Calculated properties

[DFT (PBEsol)] HfNF in F-43m, #216: lowest optical phonon frequency at Γ (imaginary shown as negative) = 256.2 cm⁻¹, ε∞ (isotropic average) = 6.068, mean long-wavelength refractive index = 2.463, birefringence Δn (ne − no) = 0.000
[DFT (PBEsol)] ZrPdSi2 in P21/m, #11, at 6 GPa: cell length a = 5.044 Å, cell length b = 3.449 Å, unit cell dimension c = 7.143 Å, density = 6.792 g/cc, mean nearest-neighbour distance = 2.449 Å, average of the 7 shortest interatomic distances from the Zr site = 2.717 Å
[DFT-LDA] ordered Hg0.375Zn0.625S in Pm, #6, +3% uniaxial strain along [010]: average electron effective mass = 0.10 m₀
[DFT-LDA] LaCoO3 in Imma, #74, -1.5% biaxial strain in the (010) plane: electronic DOS in a window of about ±0.2 eV centered on the Fermi energy = 0.647 states/eV per atom, highest spin moment of any atom = 0.000 Bohr magnetons
[revPBE] body-centered cubic Ru: electronic DOS in a window of about ±0.2 eV centered on the Fermi energy = 2.064 states/eV per atom, mean Fermi speed = 3.556 10⁵ m/s
[DFT (PBEsol)] L10 CoPt in P4/mmm: atomic volume = 12.9 A^3/atom [measured: volume 13.34 Å³/atom (diffraction)]
[SevenNet-l3i5 (machine-learned potential)] GeTiO4 in F-43m, #216: enthalpy of formation = -2.32 eV atom⁻¹
[DFT (PBE)] fluorite MgF2 in Fm-3m: lowest optical phonon frequency at Γ (imaginary shown as negative) = 234.3 cm⁻¹, ε∞ (isotropic average) = 2.097 [measured: MgF2 (rutile, P42/mnm): electronic permittivity 1.9]
[DFT (PBE)] YRe2SiC in Cmcm, -1% biaxial strain in the (001) plane: electronic DOS in a window of about ±0.2 eV centered on the Fermi energy = 0.450 states/eV per atom, strain energy = 3.402 meV/atom, mean in-plane stress (negative in compression) = -3.410 GPa
[PET-MAD-S 1.6 (machine-learned potential)] BaSr2Nb3O9 in P4/mmm, #123, -0.75% biaxial strain in the (001) plane: atomic volume = 13.2 A^3/atom
[DFT (PBEsol)] Sr2ZrTiO6 in Amm2, #38: calculated Eg (direct) = 3.136 eV
[MACE-MPA-0+D3(BJ) (machine-learned potential)] MoSSe in P-3m1, #164: single-crystal elastic constant C44 = 9.93 GPa, Poisson's ratio (Hill) = 0.273
[MACE-MPA-0 (machine-learned potential)] Zr3SnO8 in Pm-3m, #221: enthalpy of formation = -2.99 eV atom⁻¹
[PBE+D3(BJ)] α-BeSO4, -1% uniaxial strain along [110]: calculated Eg (direct) = 7.298 eV
[r2SCAN+rVV10] AsPSe3 in C2/m, #12: atomic volume = 23.3 A^3/atom
[rev-vdW-DF2] AlVGeN in P-6m2, at 1.5 GPa: atomic volume = 14.5 A^3/atom
[r2SCAN meta-GGA] Zn6SeTe5 in Cmmm, #65: density = 6.657 g/cc, mean nearest-neighbour distance = 2.738 Å, cell length a = 5.612 Å, cell length b = 17.60 Å, unit cell dimension c = 5.603 Å, average of the 6 shortest interatomic distances from the Zn site = 2.851 Å
[revPBE] GePb2C2Sn in P3m1, #156: electronic DOS in a window of about ±0.2 eV centered on the Fermi energy = 0.220 states/eV per atom
[DFT (PBEsol)] ordered Cd0.8Hg0.2Te in Cm, #8: hole conductivity effective mass (directional harmonic mean) = 0.081 m₀
[SevenNet-l3i5 (machine-learned potential)] Bi2RuFeO6 in R3, #146: atomic volume = 12.8 A^3/atom
[rev-vdW-DF2] CrS2 in R-3m, #166 (remark: doubtful): cell length a = 3.038 Å, unit cell dimension c = 19.43 Å, density = 3.724 g/cc, mean nearest-neighbour distance = 2.294 Å, minimum distance from Cr to any other atom = 2.294 Å
[PET-OMAD-S (machine-learned potential)] ZrTaSi2 in Pmmm, #47: atomic volume = 16.4 A^3/atom
[MACE-MPA-0 (machine-learned potential)] FePdAs in P-62m, #189 (remark: not the ground state): atomic volume = 14.5 A^3/atom
[MACE-MPA-0 (machine-learned potential)] Au4PbBi in F-43m, #216: B0 = 81 GPa